Task: estimate the optB88-vdW result for AsPRb₂Zn₂ in P6̄m2, hexagonal (superlattice, 1/1 stacking).
Answer: bulk modulus 34 GPa

Task: estimate the SevenNet-l3i5 (machine-learned potential) result for LiNbO3-type magnesium titanate.
Answer: volume 10.5 Å³/atom
In experiments on MgTiO3 (R-3), the volume is 10.25 Å³/atom (diffraction).

Task: estimate the DFT-PBEsol result for CMgZn in P4/nmm, tetragonal (superlattice, 1/1 stacking) (remark: doubtful).
Answer: mean electron effective mass 0.32 m_e

Q: What does MACE-MPA-0 (machine-learned potential) give for Cu₃Ni₃Ta₂ in P6̄m2, hexagonal?
A: The shear modulus (Hill average) is 59.16 GPa, the Young's modulus (Hill average) is 159.2 GPa, the elastic constant C11 is 247.6 GPa, the elastic constant C12 is 149.6 GPa, the elastic constant C13 is 109.5 GPa and the elastic constant C33 is 309.3 GPa.